| Compound | Space group | System | Method | Remark | Calculated minimum direct band gap [eV] | measured |
|---|---|---|---|---|---|---|
| ordered PbZr0.5Hf0.5O3 | #107 | - | TPSS | - | 2.654 | - |
| ordered In0.6Ga0.4Sb | #8 | - | mBJ | - | 0.381 | - |
| Hf6S10TeSe | - | two-dimensional structure, ε_biax = +2% in plane | PBE | - | 0.928 | - |
| K2SeBr6 | Fm-3m | +0.5% uniaxial strain along [110] | PBE | - | 1.981 | - |
| YGaAlN3 | #8 | uniaxial [100] strain of +3% | GW (G0W0@PBE) | - | 3.505 | - |
| ordered Hf0.25Zr0.5Ti0.25O2 | #115 | - | optB86b-vdW+U | - | 2.690 | - |
| HfSi5N8 | #82 | - | LAK | - | 4.395 | - |
| 2H-InAs | - | - | r²SCANh | - | 0.365 | InAs (wurtzite, P63mc): band gap 0.44 eV (nanostructure, 300 K, polarized photocurrent spectroscopy) |
| ordered Ge0.5Si0.5O2 | #5 | +4.5% biaxial strain parallel to (001), zero out-of-plane strain | PBE | - | 4.094 | - |
| SrZrO3 | Imma | -0.8% biaxial strain in the (001) plane | PBEsol | - | 3.601 | - |
| hexagonal GeSb4Te7 | P-3m1 | +0.5% uniaxial strain along [0001] | HSE06@PBE | doubtful: the step to a band edge, which was taken from another method's bands, may not hold here | 0.304 | - |
| cinnabar-type HgSe | #154 | - | GW (G0W0@PBE) | - | 1.188 | HgSe (F-43m): band gap 0.0 eV (zero-gap material) |